CuC6N5H4 (P-1): theory against experiment

### Volume
| source | value | notes |
|---|---|---|
| r²SCAN+rVV10 | 9.96 Å³/atom | calculated |
| measured | 10.60 Å³/atom | 293 K, diffraction |